Calculated properties

## trigonal BiGe2SbTe5 (No. 156)
LDA results
formation energy: -0.11 eV per atom

## monoclinic MgSiO3 (No. 12), (001)-plane biaxial strain: +2%
rigid-ion Morse (force field) results
energy relative to the unstrained cell: 7.003 meV/atom
mean in-plane stress, positive in tension: 5.177 GPa

## tetragonal Hf2TaNbC4 (No. 99)
PBEsol results
density of states within about 0.4 eV of the Fermi level: 0.276 states/eV per atom

## ScSbTe3, atomically thin sheet
RPBE results
electron affinity: 4.66 eV

## Ge2SSe (R-3m), at 2 GPa
GW (G0W0@PBE) results
remark: doubtful: the gap is so narrow that the bands may be crossed or inverted
calculated smallest direct gap: 0.051 eV
lab value: Ge2SSe (alloy, Pnma) at ambient pressure: smallest direct gap = 1.38 eV (polarised absorption and photoreflectance)

## Sc2H3P3O9 (P63/m), +2.4% biaxial strain in the (0001) plane
PBE results
calculated smallest direct gap: 4.614 eV

## NbRuMo2 (Fm-3m)
PET-OMat-S (machine-learned potential) results
longitudinal speed of sound in a polycrystal: 5.739 km/s
transverse speed of sound in a polycrystal: 2.851 km/s
elastic Debye temperature: 378.7 K

## hexagonal KZnP (No. 194), (0001)-plane biaxial strain: -1%
revPBE results
energy relative to the unstrained cell: 2.258 meV/atom
mean in-plane stress, positive in tension: -1.343 GPa

## tetragonal YBiV2O8 (No. 82)
MACE-MPA-0 (machine-learned potential) results
lowest optical phonon at the zone centre (negative if imaginary): 76.47 cm⁻¹

## NbW6 (Fmmm), -2% uniaxial strain along [100]
PBEsol results
longest distance from W to its first shell of neighbours: 3.233 Å
mean transverse strain: 0.550 %

## monoclinic Zn3S2Se (No. 8), under uniaxial strain of -1.6% in the [100] direction
r2SCAN results
electron effective mass: 0.18 electron masses

## monoclinic Ge4SSe2Te (No. 12)
PBEsol results
volume: 21.8 Å³ per atom